At the r²SCAN+rVV10 level, Li3GaC3 (space group P-3m1) shows a ρ of 2.44 g/cc, a ΔE vs. competing phases of 112 meV per atom, an atomisation energy per atom of 4.48 eV/atom and a N(EF) of 0.25 per eV per atom.
At the r²SCAN+U level, Li2ZnMo2O8 (space group P1) shows a theoretical E_gap of 4.2 eV.
At the DFT-r2SCAN level, ordered Fe3Ge0.5Si0.5 (space group P-6m2) shows a ρ of 7.65 g/cc, a ΔE vs. competing phases of 55 meV per atom, an atomisation energy per atom of 4.66 eV/atom and a N(EF) of 0.57 per eV per atom.
According to DFT-r2SCAN, Zr3SnC2Sb (space group P2_1/m) has a ρ of 6.98 g/cc, an atomisation energy per atom of 6.20 eV/atom and a N(EF) of 0.302 per eV per atom.
According to DFT-r2SCAN, Ca2MoRe2O12 (space group C2/c) has a net spin moment of 0.0 μ_B/atom.
At the DFT-r2SCAN level, the (10-11) face of BaTa2O6 (barium metatantalate) (space group P-31m) shows an E_vac − E_VBM of 7.3 eV.
According to r²SCAN+rVV10, Na2MgCl4 (space group Imma) has a net spin moment of 0.0 μ_B/atom.
At the r²SCAN+rVV10 level, CsSeS (space group P2_1/c) shows a ΔE vs. competing phases of 43 meV per atom.
At the DFT-HSE06 level, CsMn2Se3 (space group Cmcm) shows a theoretical E_gap of 0.0 eV.
According to DFT-r2SCAN, LiGa2Al3O8 (space group P4_332) has a ρ of 4.58 g/cc, a ΔE vs. competing phases of -31 meV per atom and an atomisation energy per atom of 5.74 eV/atom.
According to r²SCAN+rVV10, Dy2O3 (space group P-3m1) has a formation enthalpy of -3.9 eV/atom. Measurements on Dy2O3 (Ia-3) find a formation enthalpy of -446 kcal/mol (298 K).
At the DFT-r2SCAN level, Hf2VSi2 (space group P4/mbm) shows a net spin moment of 0.0 μ_B/atom.
According to DFT-r2SCAN, Na5VWS8 (space group P-4) has a ρ of 2.80 g/cc, a ΔE vs. competing phases of 24 meV per atom and an atomisation energy per atom of 3.88 eV/atom.
At the DFT-r2SCAN level, Y2Bi12PtRuO24 (space group P-1) shows a mean atomic volume of 17 Å³/atom.
At the r²SCAN+U+rVV10 level, LaCuO3 (space group Pm-3m) shows a maximum on-site magnetic moment of 0.78 μB, a saturation magnetization of 0.00 T and a FM stabilisation energy against the most favourable competing order of -138 meV per magnetic atom.
At the DFT-r2SCAN level, Tl2SbF7 (space group P-1) shows a ρ of 6.06 g/cc, a ΔE vs. competing phases of -2 meV per atom and an atomisation energy per atom of 3.64 eV/atom.
At the DFT-r2SCAN level, ordered SrSmGa0.75Al0.25O4 (space group Cm) shows a splitting between the top two valence bands at the VBM of 0.15 eV.
According to DD-r²SCANH, Be2SiO4 (beryllium orthosilicate) (space group I-42d) has a DD-r²SCANH Eg(min. direct) − Eg(fundamental) of 0.06 eV.
According to DFT-r2SCAN, Dy7O9F3 (space group R3) (remark: 4f moments left out) has a net spin moment of 0.0 μ_B/atom.
According to DFT-r2SCAN, Hf4SiN3 (space group P6_3/mmc) has a ρ of 12.35 g/cc, a ΔE vs. competing phases of 126 meV per atom, an atomisation energy per atom of 7.09 eV/atom and a N(EF) of 0.35 per eV per atom.
According to r²SCAN+rVV10, Hg(HF2)F·H2O (space group P2_1/m) has a formation enthalpy of -1.4 eV/atom.
At the DFT-r2SCAN level, KSc20Se30 (space group P2/m) shows a formation enthalpy of -1.9 eV/atom.
At the an estimate of Ce³⁺'s light (r²SCAN+U ΔSCF and a learned potential's force constants) level, Ba4HfO6 (space group R-3c) shows an estimated Ce³⁺ Stokes shift of 0.36 eV and an estimated PL linewidth of each Ce(III) doublet component at T = 300 K of 246 meV.
According to r²SCAN+rVV10, the (2-1-12) face of Sc6HfZr2N6 (space group P-31m) has an electron work function of 2.7 eV.
According to DFT-r2SCAN, TaV2O6 (space group P4_2/mnm) has a net spin moment of 0.3 μ_B/atom.
At the r²SCAN+rVV10 level, MoSeS (molybdenum sulfoselenide) (space group P3m1) shows a theoretical smallest direct band-gap energy Eg,dir of 1.25 eV.
At the HSE06 without dispersion (on r²SCAN+rVV10's structures) level, Sn2(OH)Cl2F3 (space group P1) (scheme: MBD-FI, parts: layers) shows a HSE06 exfoliation energy without dispersion correction of 18.4 meV Å⁻².
According to r²SCAN+rVV10, Cs2AgNdCl6 (space group Fm-3m) has a bulk modulus B0 of 30 GPa.
According to DFT-r2SCAN, a hydrogen interstitial in Y2ThNi2 (space group C2/m) has a H binding energy (one added atom) of 0.75 eV, a V(host + one H atom) − V(host) of -0.3 Å^3 and a change in total cell magnetisation on addition of one hydrogen atom of 0.00 μB.
At the an independent-particle absorption spectrum (r²SCAN, shifted to HSE06's gap) level, Ba2ZrNbO6 (space group P-6m2) (gap: HSE06, wavelength: 589, thickness: 500) shows a theoretical blueshift of the optical absorption onset from the electronic band gap of 0.58 eV, a real refractive index (589 nm) of 2.50 and a Δn(589 nm) of 0.214.
According to DFT-HSE06, RaSi2S5 (space group I-42d) has a theoretical E_gap of 4.0 eV.
According to DFT-HSE06, Ba2InO3Cl (space group P4/nmm) has a theoretical smallest direct band-gap energy Eg,dir of 4.19 eV and a theoretical band gap in the presence of spin-orbit coupling of 3.48 eV.